{"formula": "Sc3InAl2N6", "sg": "Pmmm", "case": "B substituting for Al, 1 in 8", "xc": "PBE0", "theoretical widest gap near the Fermi level [eV]": 2.696, "theoretical gap between filled and empty levels [eV]": 2.696}
{"formula": "orthorhombic InGa3P2As2", "sg": "No. 25", "case": "neutral vacancy on the P sublattice (V_P) (next to 2 Ga and 2 In), 32-atom simulation cell", "xc": "hybrid DFT (HSE06)", "remark": "doubtful: a hybrid seldom loses a moment, so this one has probably kept a false state from its start", "theoretical widest gap near the Fermi level [eV]": 0.811, "theoretical gap between filled and empty levels [eV]": 0.000, "net spin moment of the cell [μB]": 0.000, "largest spin moment on one atom [μB]": 0.000}
{"formula": "trigonal SrMg2H6", "sg": "No. 162", "case": "Au at the Mg position (Au_Mg), sublattice concentration 1/6", "xc": "hybrid DFT (HSE06)", "theoretical widest gap near the Fermi level [eV]": 1.227, "theoretical gap between filled and empty levels [eV]": 0.949, "net spin moment of the cell [μB]": 1, "largest spin moment on one atom [μB]": 0.260}
{"formula": "M-type GdTaO4", "sg": "C2/c", "case": "Ru substituting for Ta, 1 in 4", "xc": "CAM-B3LYP", "remark": "doubtful", "theoretical widest gap near the Fermi level [eV]": 5.606}
{"formula": "triclinic PbBi3Fe3TiO12", "sg": "No. 1", "xc": "hybrid DFT (HSE06)", "remark": "not the ground state", "theoretical widest gap near the Fermi level [eV]": 2.761, "theoretical gap between filled and empty levels [eV]": 2.761, "largest spin moment on one atom [μB]": 3.981}
{"formula": "orthorhombic La3NbO7", "sg": "No. 63", "case": "neutral vacancy on the Nb sublattice (V_Nb), 44-atom simulation cell", "xc": "r²SCAN0", "remark": "doubtful", "theoretical widest gap near the Fermi level [eV]": 2.017, "measured": "undoped La3NbO7 (phase not stated): band gap = 3.9 eV (powder)"}
{"formula": "rhombohedral indium(III) fluoride", "sg": "No. 167", "case": "Pb at the In position (Pb_In), biaxial ε_∥ = -1.5% on (0001), doping level 1/8", "xc": "LAK", "theoretical widest gap near the Fermi level [eV]": 2.446, "theoretical gap between filled and empty levels [eV]": 0.764, "measured": "undoped InF3 (R-3c): band gap = 8.2 eV"}
{"formula": "tetragonal germanium(IV) selenide", "sg": "No. 122", "case": "Bi at the Se position (Bi_Se), sublattice concentration 1/32", "xc": "r²SCANh", "theoretical widest gap near the Fermi level [eV]": 1.506, "theoretical gap between filled and empty levels [eV]": 1.506, "net spin moment of the cell [μB]": 1, "largest spin moment on one atom [μB]": 0.374, "measured": "undoped GeSe2 (amorphous): optical gap = 2.2 eV (optical absorption)"}
{"formula": "SnSi15", "sg": "Pmm2", "case": "Ge substituting for Si (site 2 of 11), 1 in 30", "xc": "hybrid DFT (HSE06)", "theoretical widest gap near the Fermi level [eV]": 0.849, "theoretical gap between filled and empty levels [eV]": 0.849}
{"formula": "tetragonal Y2Sc3In3N8", "sg": "No. 115", "case": "neutral Y-on-In antisite defect (Y_In) (site 1 of 3), 32-atom simulation cell", "xc": "TPSSh", "theoretical widest gap near the Fermi level [eV]": 1.478, "theoretical gap between filled and empty levels [eV]": 1.478}
{"formula": "orthorhombic ordered GaP0.125As0.875", "sg": "No. 35", "case": "neutral As-on-Ga antisite defect (As_Ga) (site 4 of 4), 32-atom simulation cell", "xc": "DFT (r2SCAN)", "theoretical widest gap near the Fermi level [eV]": 0.507, "theoretical gap between filled and empty levels [eV]": 0.507}
{"formula": "Cd2Si2PAs3", "sg": "C2", "case": "Au substituting for Cd, 1 in 8", "xc": "AM05", "theoretical widest gap near the Fermi level [eV]": 0.898, "theoretical gap between filled and empty levels [eV]": 0.000}
{"formula": "monoclinic SnGe2Si3N8", "sg": "No. 6", "case": "neutral vacancy on the Ge sublattice (V_Ge) (site 2 of 2), 28-atom simulation cell", "xc": "hybrid DFT (HSE06)", "remark": "doubtful: the moment doesn't fit the electron count, so bands are partly filled on this k-mesh", "theoretical widest gap near the Fermi level [eV]": 1.984, "theoretical gap between filled and empty levels [eV]": 0.000, "net spin moment of the cell [μB]": 3, "largest spin moment on one atom [μB]": 1.023}
{"formula": "SnZrBr6", "sg": "R-3", "case": "S substituting for Br, 1 in 24", "xc": "hybrid DFT (HSE06)", "theoretical widest gap near the Fermi level [eV]": 1.472, "theoretical gap between filled and empty levels [eV]": 0.000}
{"formula": "In4NP3", "sg": "Pmm2", "case": "S substituting for N, 1 in 4", "xc": "hybrid DFT (HSE06)", "theoretical widest gap near the Fermi level [eV]": 0.318, "theoretical gap between filled and empty levels [eV]": 0.000}
{"formula": "PbSe3", "sg": "Pnma", "xc": "PBE0", "theoretical widest gap near the Fermi level [eV]": 0.988, "theoretical gap between filled and empty levels [eV]": 0.988}
{"formula": "monoclinic SnGe6Se3Te4", "sg": "No. 8", "case": "neutral vacancy on the Ge sublattice (V_Ge) (site 4 of 6), 42-atom simulation cell", "xc": "hybrid DFT (HSE06)", "theoretical widest gap near the Fermi level [eV]": 0.592, "theoretical gap between filled and empty levels [eV]": 0.000}
{"formula": "Rb6HgS4", "sg": "P63mc", "case": "Tl substituting for Hg, 1 in 4", "xc": "DFT (r2SCAN)", "theoretical widest gap near the Fermi level [eV]": 1.265, "theoretical gap between filled and empty levels [eV]": 0.175}
{"formula": "Sr2CoTeO6", "sg": "P21/c", "xc": "DFT (r2SCAN)", "remark": "doubtful", "theoretical widest gap near the Fermi level [eV]": 1.353, "theoretical gap between filled and empty levels [eV]": 1.353}
{"formula": "rhombohedral Y3Sc2Al2N7", "sg": "No. 166", "case": "Zr at the Y position (Zr_Y) (site 2 of 2), sublattice concentration 1/9", "xc": "hybrid DFT (HSE06)", "theoretical widest gap near the Fermi level [eV]": 0.834, "theoretical gap between filled and empty levels [eV]": 0.000}
{"formula": "B-Ta2O5", "sg": "C2/c", "case": "Ir substituting for Ta, 12.5% Ir", "xc": "r²SCAN+D3(BJ)", "theoretical widest gap near the Fermi level [eV]": 1.594, "theoretical gap between filled and empty levels [eV]": 0.322, "measured": "undoped Ta2O5 (phase not stated): band gap = 4.0 eV (approximate)"}
{"formula": "orthorhombic Cu2CdSiSe2Te2", "sg": "No. 42", "case": "Ag at the Cu position (Ag_Cu), 6.25% Ag doping", "xc": "hybrid DFT (HSE06)", "theoretical widest gap near the Fermi level [eV]": 1.173, "theoretical gap between filled and empty levels [eV]": 1.173}
{"formula": "anti-B-sesquioxide-type Mg3N2", "sg": "C2/m", "case": "neutral Mg vacancy (site 4 of 5), 45-atom cell", "xc": "DFT (r2SCAN)", "theoretical widest gap near the Fermi level [eV]": 1.876, "theoretical gap between filled and empty levels [eV]": 0.000, "measured": "undoped Mg3N2 (anti-bixbyite, Ia-3): band gap = 2.8 eV"}
{"formula": "Lu2Ti2O7", "sg": "C2/m", "xc": "hybrid DFT (HSE06)", "theoretical widest gap near the Fermi level [eV]": 5.615, "theoretical gap between filled and empty levels [eV]": 5.615}
{"formula": "tetradymite-type Sb2SeTe2", "sg": "R-3m", "case": "Br substituting for Te, 1 in 14", "xc": "HSE06+D3(BJ)", "theoretical widest gap near the Fermi level [eV]": 0.408, "theoretical gap between filled and empty levels [eV]": 0.000, "measured": "undoped Sb2SeTe2 (R-3m): band gap = 0.34 eV (296 K, optical transmission)"}
{"formula": "rhombohedral CaIn2SnO6", "sg": "No. 146", "case": "neutral Ca self-interstitial (Ca_i), 30-atom simulation cell", "xc": "evGW@r²SCAN", "remark": "doubtful", "theoretical widest gap near the Fermi level [eV]": 1.777}
{"formula": "Tl2ZrF6", "sg": "P-3m1", "case": "In substituting for Tl, 1 in 6", "xc": "hybrid DFT (HSE06)", "theoretical widest gap near the Fermi level [eV]": 4.764, "theoretical gap between filled and empty levels [eV]": 4.764}
{"formula": "orthorhombic SrYCuS3", "sg": "No. 63", "xc": "rev-vdW-DF2", "theoretical widest gap near the Fermi level [eV]": 1.221, "theoretical gap between filled and empty levels [eV]": 1.221}
{"formula": "langasite-type Ba3Fe3Si2NbO14", "xc": "hybrid DFT (HSE06)", "remark": "not the ground state", "theoretical widest gap near the Fermi level [eV]": 3.646, "theoretical gap between filled and empty levels [eV]": 3.646, "largest spin moment on one atom [μB]": 3.995, "measured": "ordered moment = 4.04 μB (for Fe, at 1.5 K, by neutron diffraction, on a powder)"}
{"formula": "kesterite copper zinc tin selenide", "xc": "Hartree-Fock", "theoretical widest gap near the Fermi level [eV]": 7.644, "theoretical gap between filled and empty levels [eV]": 7.644, "measured": "band gap = 1.05 eV (single crystal, electrolyte electroreflectance)"}
{"formula": "pyrite-type stannic oxide", "xc": "HSE12s", "theoretical widest gap near the Fermi level [eV]": 3.283, "theoretical gap between filled and empty levels [eV]": 3.283, "measured": "SnO2 (P42/mnm): band gap = 3.6 eV (300 K, optical)"}
{"formula": "chalcopyrite CuBS2", "xc": "PBE0", "theoretical widest gap near the Fermi level [eV]": 3.488, "theoretical gap between filled and empty levels [eV]": 3.488, "measured": "optical gap = 3.61 eV (at an unstated temperature, by diffuse reflectance, on a powder)"}